{"formula": "ordered Al0.2Sc0.8N", "sg": "I4/m", "xc": "PBEsol", "length of lattice vector a [Å]": 6.947, "c [Å]": 4.429, "mass density [g/cm3]": 4.301, "nearest-neighbor distance averaged over all atoms [Å]": 2.155, "distance from scandium to the closest atom in its first coordination shell [Å]": 2.182, "longest Sc–X distance (X = first-shell neighbor) [Å]": 2.264}
{"formula": "Li3NbTe3S", "sg": "R3m", "xc": "PBEsol", "length of lattice vector a [Å]": 8.650, "c [Å]": 11.89, "mass density [g/cm3]": 3.418, "nearest-neighbor distance averaged over all atoms [Å]": 2.454}
{"formula": "Al2B4N3P3", "sg": "Cm", "case": "under biaxial strain of -2% in the (001) plane", "xc": "PBE+D3(BJ)", "length of lattice vector a [Å]": 13.74, "lattice parameter b [Å]": 2.815, "c [Å]": 8.720, "mass density [g/cm3]": 2.615, "nearest-neighbor distance averaged over all atoms [Å]": 1.633, "distance from phosphorus to the closest atom in its first coordination shell [Å]": 1.756}
{"formula": "AuCuSn8", "sg": "C222", "case": "uniaxial [100] strain of +2%", "xc": "PBEsol", "length of lattice vector a [Å]": 6.564, "lattice parameter b [Å]": 11.49, "c [Å]": 6.424, "mass density [g/cm3]": 8.292, "nearest-neighbor distance averaged over all atoms [Å]": 2.777, "distance from gold to the closest atom in its first coordination shell [Å]": 2.854}
{"formula": "cubic perovskite PbTiO3", "xc": "PBEsol", "length of lattice vector a [Å]": 3.920, "mass density [g/cm3]": 8.354, "nearest-neighbor distance averaged over all atoms [Å]": 2.122, "measured": "a = 3.96 Å (cubic perovskite); PbTiO3 (macedonite, tetragonal, P4mm): density 7.82 g/cm³ (natural mineral)"}
{"formula": "ScGa2AlN4", "sg": "Pm", "case": "uniaxial [010] strain of -2%", "xc": "PBE", "length of lattice vector a [Å]": 5.276, "lattice parameter b [Å]": 3.203, "c [Å]": 5.709, "mass density [g/cm3]": 4.603, "nearest-neighbor distance averaged over all atoms [Å]": 1.944, "distance from aluminum to the closest atom in its first coordination shell [Å]": 1.889}
{"formula": "MgCd2Te3", "sg": "P3m1", "case": "-2.4% uniaxial strain along [11-20]", "xc": "PBEsol", "length of lattice vector a [Å]": 4.594, "c [Å]": 22.51, "mass density [g/cm3]": 5.196, "nearest-neighbor distance averaged over all atoms [Å]": 2.791, "distance from magnesium to the closest atom in its first coordination shell [Å]": 2.778, "longest Mg–X distance (X = first-shell neighbor) [Å]": 2.788}
{"formula": "Ba3Au2", "sg": "R-3", "case": "under biaxial strain of +2% in the (0001) plane", "xc": "PBEsol", "length of lattice vector a [Å]": 10.15, "c [Å]": 18.51, "mass density [g/cm3]": 7.298, "nearest-neighbor distance averaged over all atoms [Å]": 3.247, "distance from gold to the closest atom in its first coordination shell [Å]": 3.106, "longest Au–X distance (X = first-shell neighbor) [Å]": 3.986}
{"formula": "InGa3As2Sb2", "sg": "Amm2", "case": "under biaxial strain of +1.5% in the (010) plane", "xc": "r2SCAN", "length of lattice vector a [Å]": 4.303, "lattice parameter b [Å]": 8.464, "c [Å]": 12.23, "mass density [g/cm3]": 5.349, "nearest-neighbor distance averaged over all atoms [Å]": 2.574, "distance from antimony to the closest atom in its first coordination shell [Å]": 2.610}
{"formula": "MgP2Mo2O10", "sg": "P1", "xc": "PBE", "length of lattice vector a [Å]": 5.341, "lattice parameter b [Å]": 5.530, "c [Å]": 7.311, "mass density [g/cm3]": 3.819, "nearest-neighbor distance averaged over all atoms [Å]": 1.665}
{"formula": "K2MnF5", "sg": "C2/m", "xc": "PBE+U", "length of lattice vector a [Å]": 13.00, "lattice parameter b [Å]": 5.949, "c [Å]": 7.510, "conventional unit cell angle β [degrees]": 116.8}
{"formula": "RuCo2Ni2Si10", "sg": "R3m", "case": "under 3 GPa pressure", "xc": "PBEsol", "length of lattice vector a [Å]": 3.760, "c [Å]": 47.38, "mass density [g/cm3]": 5.299, "nearest-neighbor distance averaged over all atoms [Å]": 2.288, "distance from nickel to the closest atom in its first coordination shell [Å]": 2.291, "longest Ni–X distance (X = first-shell neighbor) [Å]": 2.378}
{"formula": "AgCuVO4", "sg": "Pnma", "xc": "PBE+U", "length of lattice vector a [Å]": 9.358, "lattice parameter b [Å]": 6.887, "c [Å]": 5.463, "measured": "a = 9.255, b = 6.778, c = 5.401 Å (orthorhombic, 300 K, Pnma setting, single crystal X-ray diffraction, on the paper's own axes)"}
{"formula": "Cr4ZnGeC2", "sg": "P-6m2", "xc": "PBEsol", "length of lattice vector a [Å]": 2.854, "c [Å]": 12.21, "mass density [g/cm3]": 7.132, "nearest-neighbor distance averaged over all atoms [Å]": 2.107}
{"formula": "ordered Hf0.6Zr0.4S2", "case": "2D form, uniaxial Δa/a0 = +1.5%, with a the shortest lattice vector", "xc": "r2SCAN", "length of lattice vector a [Å]": 3.715, "lattice parameter b [Å]": 31.60, "nearest-neighbor distance averaged over all atoms [Å]": 2.546, "vertical height h between the lowest and highest atoms [Å]": 2.872, "distance from hafnium to the closest atom in its first coordination shell [Å]": 2.535, "longest Hf–X distance (X = first-shell neighbor) [Å]": 2.555}
{"formula": "Zr2TiMoS8", "sg": "P2/m", "case": "uniaxial [100] strain of +1%", "xc": "rev-vdW-DF2", "length of lattice vector a [Å]": 6.079, "lattice parameter b [Å]": 3.459, "c [Å]": 11.48, "mass density [g/cm3]": 4.009, "nearest-neighbor distance averaged over all atoms [Å]": 2.466, "distance from molybdenum to the closest atom in its first coordination shell [Å]": 2.461}
{"formula": "Ba2CuWO6", "sg": "I4/mmm", "xc": "PBEsol", "length of lattice vector a [Å]": 5.740, "c [Å]": 8.019, "mass density [g/cm3]": 7.768, "nearest-neighbor distance averaged over all atoms [Å]": 2.131}
{"formula": "Gd2PbGe2", "sg": "P4/mbm", "xc": "PBE+U", "length of lattice vector a [Å]": 7.696, "c [Å]": 4.212}
{"formula": "ScNb3", "sg": "P2/m", "case": "-3% uniaxial strain along [100]", "xc": "PBEsol", "length of lattice vector a [Å]": 2.760, "lattice parameter b [Å]": 4.728, "c [Å]": 5.651, "mass density [g/cm3]": 7.378, "nearest-neighbor distance averaged over all atoms [Å]": 2.760, "distance from niobium to the closest atom in its first coordination shell [Å]": 2.760}
{"formula": "CdHg6Se2Te5", "sg": "R3m", "xc": "PBE", "length of lattice vector a [Å]": 4.631, "c [Å]": 79.24, "mass density [g/cm3]": 7.148, "nearest-neighbor distance averaged over all atoms [Å]": 2.806}
{"formula": "CuMnNiF6", "sg": "P4_2nm", "xc": "PBE+U", "length of lattice vector a [Å]": 4.768, "c [Å]": 9.689}
{"formula": "Tb5CoBi3", "sg": "P63/mcm", "xc": "PBE", "length of lattice vector a [Å]": 9.339, "c [Å]": 6.501}
{"formula": "CoCuIn", "sg": "P3m1", "case": "under biaxial strain of -0.5% in the (0001) plane", "xc": "LDA", "length of lattice vector a [Å]": 4.173, "c [Å]": 5.223, "mass density [g/cm3]": 10.01, "nearest-neighbor distance averaged over all atoms [Å]": 2.534, "distance from cobalt to the closest atom in its first coordination shell [Å]": 2.534, "longest Co–X distance (X = first-shell neighbor) [Å]": 3.011}
{"formula": "NbTi2TaC4", "sg": "Pmmm", "case": "at 16 GPa", "xc": "r2SCAN", "length of lattice vector a [Å]": 3.162, "lattice parameter b [Å]": 4.554, "c [Å]": 5.814, "mass density [g/cm3]": 8.283, "nearest-neighbor distance averaged over all atoms [Å]": 2.134, "average distance from the C site to its 12 nearest neighbors [Å]": 2.541}